DFT results

When IrPd3Si4 (Pm) (on the lattice of IrNi3Si4) is calculated with PBE, the mean distance to the nearest neighbour is 2.354 Å and the mean distance from the Pd site to its 10 nearest neighbours is 2.546 Å.
We ran SevenNet-0+D3(BJ) (machine-learned potential) on ordered Ga0.5Al0.5As (P3m1) (+2% biaxial strain in the (0001) plane, other dimensions held) and found that its lowest optical phonon at the zone centre (negative if imaginary) is 73.60 cm⁻¹.
When PbSiO4 (Cmmm) is calculated with LDA (VWN), the calculated smallest direct gap is 0.224 eV.
When TaWC2 (R-3m) (+3.6% uniaxial strain along [0001], other dimensions held) is calculated with PBEsol, the density of states within about 0.2 eV of the Fermi level is 0.395 states/eV per atom and the mean Fermi velocity is 7.360 10⁵ m/s.
When Ag2ZnC4N4S4 (C2/c) (+0.75% uniaxial strain along [100]) is calculated with PBEsol, the electron effective mass is 1.22 m_e.
We ran BLYP on Lu2CoGa8 (P4/mmm) and found that its volume is 18.9 Å³/atom.
When Tl2SbBi (P-4m2) (on the lattice of In2SbBi) is calculated with LDA, the density of states within about 0.2 eV of the Fermi level is 0.159 states/eV per atom and the mean Fermi velocity is 6.165 10⁵ m/s.
We ran r2SCAN+rVV10 on La2GeBr2 (R-3m) and found that its hole mass (harmonic mean over directions) is 0.881 m_e.
When ZrMoN2 (R-3m) (+5.4% shear strain between [11-20] and [0001]) is calculated with PBE, the density of states within about 0.2 eV of the Fermi level is 0.549 states/eV per atom, the mean Fermi velocity is 4.707 10⁵ m/s, the energy relative to the unstrained cell is 19.23 meV/atom and the shear stress is 10.22 GPa.
When Ga2Al2SnO8 (C2/m) (+2% biaxial strain in the (001) plane) is calculated with PBEsol, the lattice constant a is 12.11 Å, the lattice constant b is 3.100 Å, the lattice constant c is 9.446 Å, the density is 4.964 g/cm³, the mean distance to the nearest neighbour is 1.885 Å and the shortest distance from Al to its first shell of neighbours is 1.893 Å.
When ordered CaHf0.5Zr0.5O3 (P4/mmm) is calculated with LDA, the electron effective mass is 0.49 m_e.
We ran EAM (force field) on Fe3Ni (Pm-3m) (on the lattice of Fe3Pd) and found that its shear modulus (Hill average) is 28.72 GPa, its Young's modulus (Hill average) is 76.79 GPa, its elastic constant C11 is 94.17 GPa, its elastic constant C12 is 70.54 GPa, its elastic constant C44 is 51.28 GPa and its Poisson's ratio (Hill average) is 0.337.
We ran PBE on KNaBr3 (R-3c) and found that its density of states within about 0.2 eV of the Fermi level is 1.262 states/eV per atom.
When Co7Cu (C2/m) (+1% uniaxial strain along [001]) is calculated with WC, the density of states within about 0.2 eV of the Fermi level is 1.083 states/eV per atom, the spin polarisation near the Fermi level is -71.96 % and the largest spin moment on one atom is 1.670 μB.
When Ga2PAs (P3m1) (P3m1 order with 33% unlike pairs) is calculated with PBEsol (remark: doubtful: it includes the strain energy of another functional's geometry), the formation energy is -0.34 eV/atom.
When CaAgZn (C2/m) (+1.5% biaxial strain in the (001) plane) is calculated with PBEsol, the longest distance from Ca to its first shell of neighbours is 3.844 Å and the strain normal to the (001) plane is -1.462 %.
We ran PBE on NbV (Pm-3m) and found that its bulk modulus is 172 GPa. In the lab, NbV (alloy, Im-3m) shows a bulk modulus of 153.8 GPa (from elastic constants measured by in-situ neutron diffraction).
When W3MoGeSi7 (Amm2) is calculated with PET-OMat-S (machine-learned potential), the formation energy is -0.31 eV/atom.
We ran PBE on Sr2PtO2S2 (Imm2) (+0.5% uniaxial strain along [001]) and found that its lattice constant a is 4.122 Å, its lattice constant b is 4.595 Å, its lattice constant c is 14.23 Å, its density is 5.747 g/cm³, its mean distance to the nearest neighbour is 2.287 Å and its shortest distance from O to its first shell of neighbours is 2.050 Å.
We ran LAK on NiRu (R-3m) and found that its density of states within about 0.2 eV of the Fermi level is 1.402 states/eV per atom and its mean Fermi velocity is 3.311 10⁵ m/s.
We ran PET-OMat-S (machine-learned potential) on PtPdGeSi (P21/m) and found that its shear modulus (Hill average) is 49.00 GPa and its Young's modulus (Hill average) is 131.5 GPa.
We ran PBE+D3 on Cs2Au4CdS4 (Ibam) and found that its calculated band gap is 2.09 eV.
We ran r2SCAN on Pb4SSeTe2 (Pmm2) (+0.8% biaxial strain in the (010) plane) and found that its lattice constant a is 4.475 Å, its lattice constant b is 6.354 Å, its lattice constant c is 8.987 Å, its density is 7.766 g/cm³, its mean distance to the nearest neighbour is 3.077 Å and its shortest distance from Se to its first shell of neighbours is 3.042 Å.
We ran AM05 on NaPb (P4/mmm) and found that its density of states within about 0.2 eV of the Fermi level is 0.477 states/eV per atom.